Computed values

Within r²SCAN, InAl$_3$N$_2$P$_2$ (space group #156) is found to have an atomic volume of 17 A^3/atom.
Within rigid-ion Morse (force field), ZrTiGe2O8 (space group I-4) is found to have an atomic volume of 11 A^3/atom.
Within PET-OMat-S (machine-learned potential), RhCuAl4 (space group C2/m) is found to have an atomic volume of 14 A^3/atom.
YBa$_2$Au$_3$O$_6$ (space group #123) was studied in r²SCAN, where its atomic volume equals 18 A^3/atom.
Within r²SCAN, V6TeSe (space group P3) (at 12 GPa) is found to have an atomic volume of 13 A^3/atom.
LaYAsSb (space group #160) was studied in HSE06, where its atomic volume equals 29 A^3/atom.
SrMg3PbN4 (space group Cm) was studied in PBEsol, where its atomic volume equals 15 A^3/atom.
Within PET-OMAD-S (machine-learned potential), CuMo$_8$ (space group #139) (uniaxially strained by +1.5% along [110]) is found to have an atomic volume of 15 A^3/atom.
Within r²SCAN, InGa$_4$P$_2$Bi$_3$ (space group #44) is found to have an atomic volume of 28 A^3/atom.
Pb$_3$Hg$_5$S$_7$Se (space group #156) was studied in SG4, where its atomic volume equals 29 A^3/atom.
LaMoN$_3$ (space group #11) was studied in PBEsol, where its atomic volume equals 17 A^3/atom.
Within PET-OMAD-S (machine-learned potential), Pb$_5$SnSe$_6$ (space group #164) (uniaxially strained by +2% along [0001]) is found to have an atomic volume of 28 A^3/atom.
ordered Ga$_{0.5}$Al$_{0.5}$Se (space group #140) was studied in LAK, where its atomic volume equals 26 A^3/atom.
C$_4$H$_8$I$_4$Sn (space group #114) was studied in rVV10, where its atomic volume equals 18 A^3/atom. In the lab, C4H8I4Sn (P-421c) shows a volume of 19.25 Å³/atom (298 K, diffraction).
RuMn2Al3 (space group P4/mmm) was studied in SevenNet-0 (machine-learned potential), where its atomic volume equals 13 A^3/atom.
SrMg$_4$O$_5$ (space group #12) was studied in rigid-ion Morse (force field), where its atomic volume equals 11 A^3/atom.
Within r²SCAN+rVV10, Pt$_3$Ge (space group #194) is found to have an atomic volume of 15 A^3/atom.
Within LDA, TiSHCl (space group #160) ((0001) plane strained biaxially by +0.8%) is found to have an atomic volume of 14 A^3/atom.
carbon dioxide (space group #167) was studied in r²SCAN+D3(BJ), where its atomic volume equals 14 A^3/atom. Experimentally, CO2 (Pa-3) has a volume of 14.82 Å³/atom (150 K, diffraction).
Within r²SCAN, Ba$_2$AgB$_2$S$_6$ (space group #12) is found to have an atomic volume of 23 A^3/atom.
ZrS (space group P4/nmm) was studied in vdW-DF3-opt1, where its atomic volume equals 18 A^3/atom. Experimentally, ZrS (P4/nmm) has a volume of 19.88 Å³/atom (diffraction).
VPd7 (space group I4/mmm) was studied in PBEsol, where its atomic volume equals 14 A^3/atom.
W$_4$Ni (space group #87) was studied in MEAM (force field) (remark: doubtful: it relaxed to a cell whose proportions differ from the given one's by over 8%), where its atomic volume equals 15 A^3/atom.
Within r²SCAN+SOC, Zr$_6$GaP$_2$ (space group #189) is found to have an atomic volume of 19 A^3/atom.
Within BEEF-vdW, C$_{22}$H$_{10}$Cl$_4$N$_2$ (space group #2) (at 1.5 GPa) is found to have an atomic volume of 12 A^3/atom. Experiment gives C22H10Cl4N2 (P-1) at ambient pressure a volume of 12.57 Å³/atom (174 K, diffraction).
Nb4Zn3 (space group P6/mmm) was studied in HSE06, where its atomic volume equals 16 A^3/atom.
Ti2GaAl3 (space group R-3m) was studied in HSE03, where its atomic volume equals 16 A^3/atom.
Within r²SCAN, Mo$_3$Al (space group #225) is found to have an atomic volume of 15 A^3/atom.
perovskite calcium titanate (space group #62) was studied in rigid-ion Morse (force field), where its atomic volume equals 11 A^3/atom. When it is measured, the volume is 11.18 Å³/atom (diffraction).
Within r²SCAN, ordered LuW$_{0.5}$Mo$_{0.5}$ (space group #99) ((100) plane strained biaxially by -1%) is found to have an atomic volume of 21 A^3/atom.
Within r²SCAN, TaPt$_6$Sn (space group #123) ((001) plane strained biaxially by -4.5%) is found to have an atomic volume of 15 A^3/atom.
Within SG4, Zr$_{15}$Ru (space group #221) is found to have an atomic volume of 22 A^3/atom.